crystal & symmetry & case & measured & functional & remark & result \\
\hline
Ta$_2$Te$_2$SeS & #156 & - & - & LDA & doubtful: it includes the strain energy of another functional's geometry & mixing energy relative to Ta$_2$Se$_3$S and Ta$_2$Te$_3$S in the P3m1 structure 1.565 meV atom⁻¹ \\
SrZn$_4$Cu & #65 & - & - & PBEsol & - & density of electronic states g(E) within roughly 0.4 eV on either side of the Fermi level 0.440 states/eV per atom; highest zone-center phonon frequency of the computed cell 225.1 cm-1 \\
Sn$_3$ZnO$_4$ & #25 & 2D form, layer count 2 & - & HSE06@PBE & - & calculated minimum vertical band gap 2.266 eV \\
Zn$_8$S$_7$Se & #156 & substitutional chlorine on the sulfur site (site 2 of 7), doped with 14.3% chlorine & - & r2SCAN & doubtful & net μ$_{spin}$ per cell 0.225 Bohr magnetons; largest local magnetic moment (spin contribution) 0.072 Bohr magnetons \\
matlockite PbFCl & P4/nmm & - & volume = 20.32 Å³/atom (diffraction) & LDA & - & V/N 19.0 A^3/atom \\
Mo$_3$GeSi$_5$ & #8 & - & - & PBE & - & heat of formation -0.40 eV/atom \\
GaTaO$_4$(110) surface & #141 & thickness t = 4.5 Å & - & HSE06@PBE & - & calculated minimum vertical band gap 4.254 eV \\
HfZrTiN3 & P3m1 & (11-20) surface, 6.3 Å film & - & optB88-vdW & - & calculated electronic band gap 0.00 eV \\
Ge$_3$Si & #8 & - & - & LDA & doubtful: the gap is so narrow that the bands may be crossed or inverted & calculated electronic band gap 0.06 eV \\
Sr$_3$Ge$_2$As$_4$ & #14 & substitutional phosphorus on the arsenic site (site 2 of 4), on 1 of 16 sublattice sites & - & PBEsol & - & unit-cell parameter a 7.586 Å; b lattice parameter 18.41 Å; unit-cell parameter c 7.430 Å; mean dopant–nearest-neighbour distance 2.327 Å; per-atom volume change ΔV/V$_0$ -0.491 % \\
TiRuSi & #62 & - & TiRuSi (Ima2): volume = 14.16 Å³/atom (diffraction) & PBE & - & V/N 14.6 A^3/atom \\
GaAlAsP & #24 & - & - & LDA & - & G$_{VRH}$ 46.14 GPa; VRH Young's modulus 116.9 GPa; ν (Hill average) 0.267; empirical Vickers hardness estimate 6.967 GPa; longitudinal sound speed in the polycrystalline material 6.042 km s⁻¹; transverse sound velocity v$_t$ of the polycrystalline aggregate 3.408 km s⁻¹ \\